Simulation summary

The (100) surface of MgZnO2 (Pna21) (11.3 Å film) was studied in PBEsol, where its calculated lowest direct bandgap equals 1.907 eV. In experiments on MgZnO2 (alloy, P63mc), the band gap is 4.5 eV (film).
Within evGW0@r2SCAN, Li<sub>2</sub>O(001) (P4<sub>2</sub>/mnm, #136) (film thickness 9.2 Å) (remark: doubtful) is found to have a calculated lowest direct bandgap of 6.103 eV.
H<sub>6</sub>Na<sub>2</sub>O<sub>6</sub>Pt (P-3, #147) was studied in HISS+SOC, where its calculated lowest direct bandgap equals 5.590 eV.
FLaO<sub>4</sub>Te(010) (C2/m, #12) (film thickness 7.6 Å) was studied in HSE06, where its calculated lowest direct bandgap equals 5.106 eV.
Within HSE12s, Bi<sub>2</sub>MgNi<sub>2</sub>Zr (I-42d, #122) is found to have a calculated lowest direct bandgap of 0.151 eV.
Within N12-SX, a (100)-cut slab of PtSSi (roughly 9 angstroms thick) is found to have a calculated lowest direct bandgap of 0.666 eV.
I<sub>2</sub>RbTl (R-3m, #166) was studied in HSE06, where its calculated lowest direct bandgap equals 3.889 eV.
pyrite-type O<sub>2</sub>Pb(110) (film thickness 3.8 Å) was studied in HSE06, where its calculated lowest direct bandgap equals 1.940 eV.